First-principles data

- Au2Ba4AsP (space group P2/m): HISS volume per atom 38.2 A^3/atom
- alpha-SnS (space group Pnma): HSE06 computed band gap 1.36 eV; vs experimental value: band gap = 1.1 eV (orthorhombic, approximate)
- Pt3Co (space group C2/m), (001) plane strained biaxially by +2.4%: PET-OMat-S (machine-learned potential) volume per atom 15.0 A^3/atom; vs experimental value: unstrained Pt3Co (Pm-3m): volume = 14.06 Å³/atom (diffraction)
- GeSi7C2 (space group R3m), (0001) biaxial strain, ε_∥ = -3%, ε_⊥ = 0: GFN1-xTB (tight binding) mean density of states in a window of roughly ±0.2 eV centred on E_F 0.106 states/eV per atom, E_strained − E_unstrained 24.44 meV atom⁻¹, mean biaxial stress (tension positive) -7.557 GPa
- AlKSiO4 (space group I-4): r2SCAN E_f -3.01 eV per atom; vs experimental value: AlKSiO4 (kaliophilite): formation enthalpy = -2121.3 kJ/mol (298 K)
- HgZn2Se2Te (space group Cm): HSE06 computed band gap 0.27 eV
- AlCuRu2 (space group P4/mmm): PET-OMAD-S (machine-learned potential) E_f -0.07 eV per atom
- BaCaSeS (space group P1): r2SCAN E_f -2.36 eV per atom
- Zn2Hg2CdTe5 (space group Imm2): mBEEF (remark: doubtful: it includes the strain energy of another functional's geometry) E_f -0.40 eV per atom
- AgLiAu6 (space group Cmmm): r2SCAN min. optical phonon freq. at Γ (imag. as negative) 50.49 cm^-1
- WTiP2 (space group P-3m1): MACE-MPA-0 (machine-learned potential) volume per atom 14.4 A^3/atom
- SnNi2Hf2 (space group Cmmm): r2SCAN mass density 11.46 g cm⁻³, mean nearest-neighbour (NN) spacing 2.555 Å, lattice parameter along the a axis 4.003 Å, lattice parameter b 13.07 Å, c-axis length 3.286 Å, mean bond length between the Hf site and its 6 nearest neighbours 2.670 Å
- PdPtSe2 (space group Pmmm): PBEsol polycrystalline transverse sound velocity 1.425 km/s, Debye temperature from elastic constants 173.6 K
- Mg4PbTe2Se3 (space group Cm): r2SCAN min. optical phonon freq. at Γ (imag. as negative) 31.83 cm^-1, mean electronic dielectric constant ε_∞ 5.369, static refractive index n(0) averaged over directions 2.317
- hexagonal VB2: AM05 (remark: without LO-TO splitting) highest Γ-point phonon frequency 948 cm^-1
- LiO2Cl (space group C2/c): PBEsol (remark: without LO-TO splitting) highest Γ-point phonon frequency 828 cm^-1
- TaSbO5 (space group P4/n): PBEsol compression modulus 62 GPa
- Pb2TeSe6 (space group C2/m): LDA E_f -0.13 eV per atom
- Sr3AsSb (space group Pmmn), on the lattice of Sr3AsBi: GW (G0W0@r2SCAN) computed direct band gap 1.669 eV
- Cs3OI (space group Pm-3m): HISS+SOC average electron effective mass 0.34 m₀
- Bi4As2Se3 (space group P-3m1): LDA volume per atom 26.6 A^3/atom
- Zn2CdMgO4 (space group P-42m): DD-RSH-CAM+SOC computed direct band gap 3.775 eV
- InSrBa2O (space group P4/mmm): HSE06 mean density of states in a window of roughly ±0.2 eV centred on E_F 0.554 states/eV per atom
- Mg2SrBa (space group P4/mmm): LDA volume per atom 35.5 A^3/atom